DFT results

- BaSrPd2Te2 (Pc): MACE-MPA-0 (machine-learned potential) volume per atom 29.5 Å³/atom
- In7GaTe4Se4 (Pm), Bi_Te defect (site 1 of 4), site fraction 1/8: r2SCAN+D3(BJ) substitutional energy 1.54 eV
- IrPd3As8 (R-3), (0001) facet, film 10.4 angstroms in thickness: r2SCAN+SOC electron work function 4.87 eV
- Ba3ZrTi2O9 (Amm2), S_O defect (next to 1 Ti), site fraction 1/18: vdW-DF3-opt2 calculated widest DOS gap near the Fermi level EF 1.901 eV, calculated occupied-unoccupied gap 1.901 eV
- ScTl2BiS4 (P2/m), Ge substituting for Bi, 1 in 4: LDA calculated widest DOS gap near the Fermi level EF 0.308 eV, calculated occupied-unoccupied gap 0.000 eV
- Ta2Mo2CN (P-3m1): r²SCAN D(E) averaged from about 0.2 eV below to about 0.2 eV above EF 0.525 states/eV per atom
- ThAu2In (Fm-3m): PBEsol formation energy from the elements -0.65 eV/atom
- IrRhAl4, (010) surface slab, approximately 7 Å thick, indexed in the ordered unit cell, with Co on the outermost Al sites: PBEsol D(E) averaged from about 0.2 eV below to about 0.2 eV above EF 1.066 states/eV per atom, max. atomic spin moment ms 1.717 μB
- AlGaP2S6Se2 (P1): r²SCAN mean bond length at the Ga site for 4-fold coordination 2.330 Å
- Zr5S4 (I4/m): r²SCAN volumetric mass density 5.244 g/cc, average nearest-neighbor distance ⟨dNN⟩ 2.652 Å, lattice parameter a 10.20 Å, lattice constant c 3.558 Å, mean bond length at the S site for 6-fold coordination 2.678 Å
- Mo3Co2N (P4_132), V_N⁰ defect, 24-atom supercell: PBEsol D(E) averaged from about 0.4 eV below to about 0.4 eV above EF 1.045 states/eV per atom, spin polarization near EF -25.32 %, M_tot per cell 6.824 μB, max. atomic spin moment ms 1.019 μB
- LaFeCuAl5 (C2): PBEsol lattice parameter a 8.153 Å, cell parameter along the b axis 9.641 Å, lattice constant c 3.975 Å, volumetric mass density 4.787 g/cc, average nearest-neighbor distance ⟨dNN⟩ 2.475 Å, mean bond length at the Fe site for 7-fold coordination 2.434 Å
- Np2Ni2In (P4/mbm), (1 0 0) facet, film 10.5 angstroms in thickness: PBEsol (remark: not the ground state) electron work function 3.22 eV
- Mg4Ta3TiN8 (R-3m): HSEsol D(E) averaged from about 0.4 eV below to about 0.4 eV above EF 0.212 states/eV per atom
- PtPd4InGe (P4/mmm): r²SCAN lattice parameter a 4.019 Å, lattice constant c 7.028 Å, volumetric mass density 11.82 g/cc, average nearest-neighbor distance ⟨dNN⟩ 2.595 Å, mean bond length at the In site for 12-fold coordination 2.852 Å
- PtPd8Zn2 (C2/m): LDA (remark: doubtful: it includes the strain energy of another functional's geometry) formation energy from the elements -0.24 eV/atom
- KCrS2 (R3m), Zn_Cr defect, site fraction 1/7: PBEsol+DMFT highest long-lived on-site d-electron moment in the paramagnetic (PM) phase 3.060 μB, largest equal-time local magnetic moment of any d shell 3.284 μB
- Se (Cmcm): PBEsol+D3(BJ) D(E) averaged from about 0.2 eV below to about 0.2 eV above EF 0.292 states/eV per atom
- MgZn5S5Se (Pm), V_S⁰ defect (site 5 of 5), 24-atom supercell: HSE06 average outward movement of the atoms coordinating the defect site -0.161 Å, largest atomic shift in the host crystal 0.559 Å
- Zn4SSe3 (Cm): GW (G0W0 from PBE) median optical excitation energy 6.754 eV
- InSb-IV (Cmcm): PBEsol volume per atom 27.0 Å³/atom; vs measured: InSb (F-43m): volume = 34.12 Å³/atom (diffraction)
- Y4SeS2 (R-3m), (11-20) facet, film 9.6 angstroms in thickness: r²SCAN average nearest-neighbor distance ⟨dNN⟩ 2.708 Å, slab thickness between the outermost nuclei 8.222 Å, minimum distance between any two atoms 2.594 Å
- SrIr2Si2 (Fmmm): N12 D(E) averaged from about 0.4 eV below to about 0.4 eV above EF 0.294 states/eV per atom
- VMn2Ga (Fm-3m): BEEF-vdW (remark: doubtful) D(E) averaged from about 0.4 eV below to about 0.4 eV above EF 0.846 states/eV per atom, spin polarization near EF -4.05 %, max. atomic spin moment ms 2.845 μB; vs measured: ordered moment = 1.28 μB (for Mn, with roughly 8% anti-site disorder, at 6 K, by neutron diffraction)
- SrPd3CuB (P6/mmm), V_Pd⁰ defect, 36-atom supercell, referenced to the pure elements: SevenNet-0 (machine-learned potential) defect formation energy 1.76 eV
- Y2FeGa6 (Fm-3m), (1 1 1) facet, film 19.8 angstroms in thickness: PBEsol+DMFT calculated band gap 0.00 eV
- CaAu2GaGe (P4/nmm), (1 0 0) facet, film 8.6 angstroms in thickness: LDA (remark: doubtful: it includes the strain energy of another functional's geometry) γ_surf 1.00 J m-2
- Zr3TiSe8 (R-3m): r2SCAN+D3(BJ) calculated band gap 0.23 eV
- Fe3As (P6_3/mmc): r²SCAN net magnetization 2.05 μB/atom
- Ge7S2Se2Te3 (Cm), V_Se⁰ defect (site 1 of 2), 56-atom supercell, referenced to the pure elements: PET-OMAD-S (machine-learned potential) defect formation energy 2.24 eV
- Nb2GaC MAX phase: optB88-vdW D(E) averaged from about 0.4 eV below to about 0.4 eV above EF 0.417 states/eV per atom
- CdRh2O4 (Fd-3m): r²SCAN calculated widest DOS gap near the Fermi level EF 1.226 eV, calculated occupied-unoccupied gap 1.226 eV